When GeSb2S2Te2 (Cm) (at 1 GPa) is calculated with PBEsol, the average volume per atom is 27 Å3/atom.

As measured, MgB2 (P6/mmm) has a volume of 9.68 Å³/atom (diffraction). When AlB2-type MgB2 (P6/mmm) is calculated with r2SCAN, the average volume per atom is 10 Å3/atom.

We ran r2SCAN+rVV10 on Ga5SbSe2Te7 (P3m1) and found that its average volume per atom is 27 Å3/atom.

Measurements on PbTiO3 (P4mm) find a volume of 12.62 Å³/atom (298 K, diffraction). When PTO (PbTiO3) (P4/mbm, tetragonal) is calculated with MACE-MPA-0 (machine-learned potential), the average volume per atom is 13 Å3/atom.

We ran PET-MAD-S 1.6+D3(BJ) (machine-learned potential) on ordered GaTe0.5Se0.5 (P63mc, hexagonal) ((0001) in-plane biaxial strain of +3%) and found that its average volume per atom is 28 Å3/atom.

Experimentally, unstrained Cu2O (Pn-3m) has a volume of 12.96 Å³/atom (diffraction). When cuprite (copper(I) oxide) (-1.5% strain applied along the [001] axis) is calculated with MACE-MPA-0+D3(BJ) (machine-learned potential), the average volume per atom is 13 Å3/atom.

When ordered TiGe0.25Si1.75 (C2, monoclinic) (-2.4% strain applied along the [010] axis) is calculated with PET-MAD-S 1.6 (machine-learned potential), the average volume per atom is 14 Å3/atom.

When ZrTi5N6 (C2/m, monoclinic) (+2.4% strain applied along the [100] axis) is calculated with PBE, the average volume per atom is 10 Å3/atom.

When unstrained BiFeO3 (R3c) is measured, the volume is 12.47 Å³/atom (295 K, diffraction). We ran SevenNet-0 (machine-learned potential) on rhombohedral BiFeO3 (R3c) (+2.4% biaxial strain in the (0001) plane) and found that its average volume per atom is 13 Å3/atom.

When SrCaTa2O6 (I-42m, tetragonal) ((110) in-plane biaxial strain of +1.5%) is calculated with PBEsol, the average volume per atom is 13 Å3/atom.

When ordered GeS0.4Se0.6 (C2/m, monoclinic) (1 GPa) is calculated with PBEsol, the average volume per atom is 20 Å3/atom.

We ran rigid-ion Morse (force field) on Ba3ZrSn2O9 (Cmmm, orthorhombic) and found that its average volume per atom is 14 Å3/atom.